First-principles data

We ran PET-MAD-S 1.6 (machine-learned potential) on ZrPbO3 (P4mm, No. 99) ((001)-plane biaxial strain: -1.5%) and found that its volume is 14 Å³/atom. In experiments on unstrained ZrPbO3 (Pbam), the volume is 14.25 Å³/atom (300 K, diffraction).
We ran rigid-ion Morse (force field) on Ti2SrBaO6 (Pmm2, No. 25) ((100)-plane biaxial strain: +1%) (remark: doubtful) and found that its volume is 13 Å³/atom.
When cubic perovskite PbRbBr3 is calculated with PET-OMat-S (machine-learned potential), the volume is 43 Å³/atom.
We ran GFN1-xTB (tight binding) on SnSi6C (Cm, No. 8) and found that its volume is 19 Å³/atom.
We ran DFT-PBE on MnSeO4 (Cmcm, No. 63) (↑↓↑↓ spin stacking of (001) planes) and found that its volume is 14 Å³/atom. In the lab, MnSeO4 (Pnma) shows a volume of 13.39 Å³/atom (diffraction).
We ran DFT-PBEsol on Ni3PtGeSi3 (Pm, No. 6) (at 4 GPa) and found that its volume is 13 Å³/atom.
When Ge13Si (R3m, No. 160) ((10-10)-plane biaxial strain: -3%) is calculated with DFT-r2SCAN, the volume is 22 Å³/atom.
We ran PET-OMat-S (machine-learned potential) on Sn2NiPd (Pmc21, No. 26) (+3% [010] uniaxial strain) and found that its volume is 19 Å³/atom.
We ran DFT (LDA) on Au (Fm-3m) and found that its volume is 17 Å³/atom. Experimentally, Au (Fm-3m) has a volume of 16.88 Å³/atom (293 K, diffraction).
When AlPO4 (I-4, No. 82) is calculated with AM05, the volume is 15 Å³/atom. Experimentally, AlPO4 (P3221) has a volume of 12.88 Å³/atom (298 K, diffraction).
We ran PET-MAD-S 1.6 (machine-learned potential) on MoCSi (I4mm, No. 107) and found that its volume is 12 Å³/atom.
We ran SevenNet-0 (machine-learned potential) on Ti4LaBa2NaO12 (P4/mmm, No. 123) and found that its volume is 13 Å³/atom.
We ran DFT-PBE on Ni9Pt2Fe (P4/mmm, No. 123) (-1% [001] uniaxial strain) and found that its volume is 12 Å³/atom.
When B5AlSb6 (Cm) is calculated with SevenNet-0 (machine-learned potential), the volume is 20 Å³/atom.
When TaSiC2 (P3m1) is calculated with MACE-MPA-0 (machine-learned potential), the volume is 12 Å³/atom.
We ran MACE-MPA-0+D3(BJ) (machine-learned potential) on Zn5C2Te (P-62m, No. 189) ((0001)-plane biaxial strain: -2%) and found that its volume is 16 Å³/atom.
We ran DFT (LDA) on B4AsN3 (P-43m, No. 215) and found that its volume is 7 Å³/atom.
When AlAs is calculated with r2SCAN+D3(BJ), the volume is 23 Å³/atom. In experiments on it, the volume is 22.67 Å³/atom (diffraction).
When HfTa2CN2 (P3m1) is calculated with AM05, the volume is 11 Å³/atom.
When CsGeI3 (R3m, No. 160) is calculated with DFT (LDA) (remark: doubtful), the volume is 38 Å³/atom. In experiments on it, the volume is 42.79 Å³/atom (293 K, diffraction).
When RuCo2Si6 (P-3m1, No. 164) is calculated with DFT-PBEsol, the volume is 13 Å³/atom.
We ran PET-MAD-S 1.6 (machine-learned potential) on NbTaN2 (P-6m2, No. 187) ((11-20)-plane biaxial strain: +3%) and found that its volume is 11 Å³/atom.
When Na2PtO2 (Immm) is calculated with DFT-PBE, the volume is 14 Å³/atom. As measured, it has a volume of 13.71 Å³/atom (diffraction).
We ran MACE-MPA-0 (machine-learned potential) on NiPdPt2Si4 (Pm, No. 6) ((100)-plane biaxial strain: +1.2%) and found that its volume is 15 Å³/atom.